crystal, symmetry, system, measured, functional, remark, mean atomic volume [Å3/atom]
NbNO₂F₆, C2/m, -, -, rev-vdW-DF2, -, 13.8
GaIn₄PSb₄, Imm2, -, -, PBEsol, -, 31.3
Sc2ZrNiCu2Al3, Amm2, +2.25% biaxial strain in the (100) plane, -, HSE06, -, 16.6
2H-niobium(IV) sulfide, P6₃/mmc, -0.75% axial strain in the [11̄00] direction, -, r2SCAN+D3(BJ), -, 19.0
FeRuCaP₂, I4̄m2, -, -, PBEsol, -, 14.8
NaSeO₂F, P2₁/m, -, -, PBEsol, -, 15.1
HgK₄P₂, R3̄m, +0.5% biaxial strain parallel to (112̄0), unstrained HgK4P2 (R-3m): volume = 35.78 Å³/atom (diffraction), r2SCAN, -, 36.0
Al₃NiNb₂, R3̄m, -, -, PBEsol, -, 14.6
Y3GaO6, Cmc21, at 10 GPa, -, PBEsol, -, 12.3
Pt2NiZn, Pmmm, spins alternating (001) planes, -, r2SCAN, -, 13.7
C₂Cl₄N₃P, Cmcm, pressurized to 6 GPa, -, rVV10, -, 15.7
Ni₄Pt₅, C2/m, -, -, r2SCAN, doubtful, 13.5